According to DFT-LDA, NbCo3Ge2 (P4/mmm) (remark: doubtful: the smearing may have much effect on the result) has a net magnetic moment of 0.04 μB per atom.
At the DFT (PBEsol) level, Zr4GaSi (I422) (at 6 GPa) shows a volume of 18.4 Å³ per atom.
At the PET-OMat-S (machine-learned potential) level, Sb2WO6 (C2/m, #12) shows a volume of 14.6 Å³ per atom. Experimentally, Sb2WO6 (P-1) has a volume of 14.04 Å³/atom (295 K, diffraction).
At the r2SCAN meta-GGA level, In5Ga2As7 (R3m, #160) shows a volume of 26.9 Å³ per atom.
At the DFT (PBEsol) level, LuMnRh2 (Pmmm, #47) shows a volume of 15.8 Å³ per atom.
According to DFT (PBEsol), SrV2Al9 (P6/mmm, #191) has a calculated band gap of 0.00 eV.
At the MACE-MPA-0 (machine-learned potential) level, VRuCrPt (Pmmm, #47) (remark: without LO-TO splitting) shows a highest zone-center phonon frequency of 200 cm⁻¹.
At the DFT (PBEsol) level, Mg6RuS6O2 (I4/mmm, #139) shows a largest spin moment on one atom of 1.054 μB.
According to r2SCAN meta-GGA, Mg2ZnHgSe4 (Cm) (-2% uniaxial strain along [100]) has a volume of 25.9 Å³ per atom.
At the DFT (PBEsol) level, Rb2SrCdSb2 (P-4m2) shows a mean electron effective mass of 0.10 electron masses.
At the rev-vdW-DF2 level, K2O (R-3m, #166) shows a calculated smallest direct gap of 1.137 eV.
According to r2SCAN meta-GGA, hexagonal La2O2S (+4.5% (0001) biaxial strain, out-of-plane dimension fixed) has an energy relative to the unstrained cell of 51.81 meV/atom and a mean in-plane stress, positive in tension of 8.417 GPa.
According to optB86b-vdW, KBrCl6 (C2/m, #12) has a calculated smallest direct gap of 1.974 eV.
According to r2SCAN meta-GGA, LiPt3 (Pm-3m, #221) has a calculated band gap of 0.00 eV.
At the DFT (PBEsol) level, Cu2SO3 (P2_1/c, #14) (-0.8% biaxial strain parallel to (010)) shows an onset of strong absorption (10 per μm) of 2.178 eV, a reflectance at 589 nm of 24.64 %, a refractive index at 589 nm of 2.911, an extinction coefficient at 589 nm of 0.395, a refractive index at 193 nm of 1.867 and an extinction coefficient at 193 nm of 0.857.
According to rev-vdW-DF2, BiI (F-43m, #216) has a density of states within about 0.2 eV of the Fermi level of 1.211 states/eV per atom, a mean Fermi velocity of 3.505 10⁵ m/s and an energy relative to the C2/m structure of 889.9 meV/atom.